DFT results

Ga$_{3}$Al$_{5}$N$_{8}$ (gallium aluminum nitride) (Pm)
functional: PBEsol
volume: 10.8 Å³/atom

NiCo2Se4 (Fd-3m), on the lattice of NiCo2S4
functional: r2SCAN
density of states within about 0.4 eV of the Fermi level: 0.344 states/eV per atom

germanium monosulfide (GeS), sheet, in-plane ε$_{xx}$ = ε$_{yy}$ = -2%
functional: HSE06@PBE
electron affinity: 3.16 eV

intermetallic Ni$_{2}$Cu$_{3}$Co$_{3}$ (P$\bar{6}$m2)
functional: PET-OMat-S (machine-learned potential)
formation energy: 0.34 eV/atom

Ba$_{2}$ZrTiO$_{6}$ (barium zirconium titanium oxide) (P4/mmm), initial space group P4mm
functional: MACE-MPA-0 (machine-learned potential)
formation energy: -3.28 eV/atom

IrMn (P4/mmm), +1.5% uniaxial strain along [110]
functional: LDA
density of states within about 0.2 eV of the Fermi level: 1.181 states/eV per atom
mean Fermi velocity: 4.388 10⁵ m/s
spin polarisation near the Fermi level: -0.08 %
energy relative to the unstrained cell: 3.357 meV/atom
uniaxial stress, positive in tension: 5.973 GPa

Li2CdSn (Fm-3m)
functional: PBEsol
formation energy: -0.35 eV/atom

zinc sulfide (ZnS) (P6$_{3}$mc)
functional: MACE-MPA-0 (machine-learned potential)
volume: 20.2 Å³/atom
observed: ZnS (10-layer polytype, P63mc): volume = 19.76 Å³/atom (diffraction)

BaClGe$_{2}$Hf (Cc)
functional: r2SCAN
shortest distance from Cl to its first shell of neighbours: 2.631 Å
longest distance from Cl to its first shell of neighbours: 2.633 Å

tetragonal zirconia, +2% equibiaxial strain in (001), other strain components zero
functional: PBE
energy relative to the unstrained cell: 14.49 meV/atom
mean in-plane stress, positive in tension: 10.07 GPa

GaAlN$_{2}$ (gallium aluminum nitride) (Pmc2$_{1}$), -3% axial strain in the [010] direction
functional: HSE06
calculated smallest direct gap: 4.379 eV

Na$_{6}$PSbTe$_{8}$ (Amm2)
functional: rSCAN
remark: doubtful: it includes the strain energy of another functional's geometry
formation energy: -0.62 eV/atom

BaPb2Bi2 (P-3m1)
functional: PBE
remark: doubtful: the gap is so narrow that the bands may be crossed or inverted
calculated smallest direct gap: 0.815 eV

Co$_{4}$HfZrSi$_{4}$ (cobalt hafnium zirconium silicide) (C2/m), biaxial ε$_{∥}$ = +2%, (010) plane
functional: MACE-MPA-0 (machine-learned potential)
volume: 13.8 Å³/atom

BrGeI$_{2}$Rb (Cm)
functional: PBEsol
remark: doubtful
mean electronic relative permittivity: 5.455
long-wavelength refractive index (mean over directions): 2.336

cubic barium zirconate, Amm2 starting geometry
functional: PBEsol
bulk modulus: 163 GPa

ClHgPSr (Pmm2)
functional: PW91
formation energy: -1.12 eV/atom

PbBiO$_{3}$ (lead bismuth oxide) (Pm$\bar{3}$m)
functional: PBE
density of states within about 0.4 eV of the Fermi level: 0.147 states/eV per atom

TiW$_{2}$MoS$_{8}$ (titanium tungsten molybdenum sulfide) (P3m1), -3% axial strain in the [11$\bar{2}$0] direction
functional: LDA
remark: doubtful: the average over energy may be far from the value at the Fermi level itself, and can even change the other way
density of states within about 0.4 eV of the Fermi level: 0.145 states/eV per atom

BiSb$_{5}$Se$_{9}$, sheet, uniaxial strain of +2.4% in the sheet plane, transverse to the shortest primitive vector
functional: HSE06@PBE
ionization potential: 5.68 eV

W$_{2}$MoN$_{3}$ (tungsten molybdenum nitride) (P$\bar{6}$m2)
functional: WC
formation energy: -0.57 eV/atom

Cd$_{2}$SeSnTe$_{2}$ (P3m1)
functional: LDA
density of states within about 0.2 eV of the Fermi level: 0.148 states/eV per atom

Sr$_{3}$VMnO$_{8}$ (strontium vanadium manganese oxide) (R3m), +3% equibiaxial strain in (0001), other strain components zero
functional: PBEsol
mean distance to the nearest neighbour: 1.884 Å
shortest distance from V to its first shell of neighbours: 1.693 Å
longest distance from V to its first shell of neighbours: 1.727 Å

h-BN (P63/mmc), -1.5% biaxial strain in the (0001) plane
functional: HSE06@PBE
calculated band gap: 4.94 eV
observed: unstrained BN (hexagonal, P63/mmc): band gap = 5.96 eV

NaLiTa$_{2}$O$_{6}$ (sodium lithium tantalum oxide) (R3), +0.75% axial strain in the [0001] direction
functional: MACE-MPA-0 (machine-learned potential)
volume: 11.8 Å³/atom

MgCdZn$_{2}$S$_{4}$ (magnesium cadmium zinc sulfide) (P3m1), biaxial ε$_{∥}$ = +0.75%, (0001) plane
functional: r2SCAN
lattice constant a: 3.966 Å
lattice constant c: 12.89 Å
density: 3.743 g/cm³
mean distance to the nearest neighbour: 2.381 Å
shortest distance from Mg to its first shell of neighbours: 2.428 Å
longest distance from Mg to its first shell of neighbours: 2.455 Å

SC16 GaAs (Pa-3)
functional: PET-OMat-S (machine-learned potential)
bulk modulus: 56 GPa
observed: GaAs (F-43m): bulk modulus = 75.3 GPa (298 K, adiabatic)

intermetallic Li$_{2}$AuSn (F$\bar{4}$3m)
functional: PET-MAD-S 1.6 (machine-learned potential)
remark: without LO-TO splitting
highest zone-center phonon: 342 cm-1

intermetallic TaCd$_{3}$ (Pm$\bar{3}$m)
functional: PBE
remark: without LO-TO splitting
highest zone-center phonon: 162 cm-1

MgCd3Zn2O6 (P3m1), P3m1 order with 12% unlike pairs
functional: PBE+D3(BJ)
remark: doubtful: it includes the strain energy of another functional's geometry
energy relative to the P3m1 order with 25% unlike pairs: -1.092 meV/atom

InBiNi$_{2}$O$_{6}$ (indium bismuth nickel oxide) (R3)
functional: CHGNet 0.3.0 (machine-learned potential)
elastic constant C44: 42.83 GPa
Poisson's ratio (Hill average): 0.323
longitudinal speed of sound in a polycrystal: 4.332 km/s
transverse speed of sound in a polycrystal: 2.213 km/s
elastic Debye temperature: 322.5 K

cubic PbHfO3 (Pm-3m)
functional: AM05
volume: 13.8 Å³/atom
observed: PbHfO3 (Pbam): volume = 14.12 Å³/atom (diffraction)